Crystal  Symmetry  Case  Theory  Remark  Result  experiment
MgCd2ZnSO3  Pm  +1.6% uniaxial strain along [010]  DFT-PBEsol  -  energy relative to the unstrained cell 0.970 meV/atom; uniaxial stress, positive in tension 1.255 GPa  -
Si  Ia-3  +1% isotropic strain within the (111) plane  MS1  -  volume 18.6 Å³/atom  unstrained Si (Ia-3): volume 18.26 Å³/atom (diffraction)
CsScS2  R3m  -  DFT-PBEsol  -  computed band gap 1.60 eV  -
MoTaC2  P3m1  -  r2SCAN+SOC  -  formation energy -0.11 eV/atom  -
CV2  P-3m1  +2% [0001] uniaxial strain  hybrid DFT (HSE06)  without LO-TO splitting  highest zone-center phonon 699 cm-1  -
MoAlB4  P6/mmm  -  rVV10  -  computed band gap 0.00 eV  -
Co3Al  Fm-3m  -  hybrid DFT (HSE06)  doubtful  volume 11.9 Å³/atom  -
CsAcTe2  R-3m  -  WC  -  computed band gap 1.80 eV  -
Sn6SiGe5  Cm  -  MACE-MPA-0 (machine-learned potential)  -  bulk modulus 47 GPa  -
ScAuO2  P6_3/mmc  -  DFT-PBEsol  -  lowest optical phonon at the zone centre (negative if imaginary) 50.07 cm⁻¹; mean electronic relative permittivity 7.560; long-wavelength refractive index (mean over directions) 2.750  -
Mo2Si  I4/mcm  on the lattice of Ta2Si  optB86b-vdW  -  density of states within about 0.2 eV of the Fermi level 0.879 states/eV per atom  -
MgHgZn2Te4  R3m  -  DFT-PBEsol  doubtful: two programs disagree under PBEsol  lattice thermal conductivity along the c axis at 300 K 0.983 W/(m K)  -
TaRu2Ge  Fm-3m  -  DFT (r2SCAN)  doubtful  density 12.92 g/cm³  -
ordered Hg0.2Zn0.8Te  R3m  P = 1 GPa  hybrid DFT (HSE06)  -  volume 29.6 Å³/atom  -
Mn3Si  P6_3/mmc  -  hybrid DFT (HSE06)  not the ground state; doubtful  lowest optical phonon at the zone centre (negative if imaginary) 94.62 cm⁻¹  -
h-BN  P63/mmc  +1% uniaxial strain along [11-20]  DD-RSH-CAM  -  computed band gap 6.54 eV  unstrained BN (hexagonal (h-BN), P63/mmc): band gap 5.8 eV (reflection)
Sn4MgS5  R-3m  -  MACE-MPA-0 (machine-learned potential)  without LO-TO splitting  highest zone-center phonon 264 cm-1  -
AgGeNO  Pmc2_1  -  MACE-MPA-0 (machine-learned potential)  -  volume 15.7 Å³/atom  -
ordered Ta0.5Nb0.5Pt5  C2/m  -  PET-OMat-S (machine-learned potential)  -  volume 15.9 Å³/atom  -
Al4SnAs2Se  I-42m  -  DFT (r2SCAN)  -  formation energy -0.45 eV/atom  -
CdZn3Si2O8  R-3m  -  DFT-PBEsol  -  hole mass (harmonic mean over directions) 1.097 m_e; shear modulus (Hill average) 61.87 GPa; Young's modulus (Hill average) 167.6 GPa; elastic constant C11 287.4 GPa; elastic constant C12 147.1 GPa  -
LaGaSe2  P2_1  P = 1 GPa  AM05  -  volume 23.7 Å³/atom  -
PbSn4Se5  R-3m  -  PET-OMat-S (machine-learned potential)  -  elastic constant C44 38.78 GPa; Poisson's ratio (Hill average) 0.291; longitudinal speed of sound in a polycrystal 3.486 km/s; transverse speed of sound in a polycrystal 1.893 km/s; elastic Debye temperature 206.6 K  -
ordered In0.625Ga0.375P  R3m  -  DFT-PBEsol  -  volume 23.4 Å³/atom  -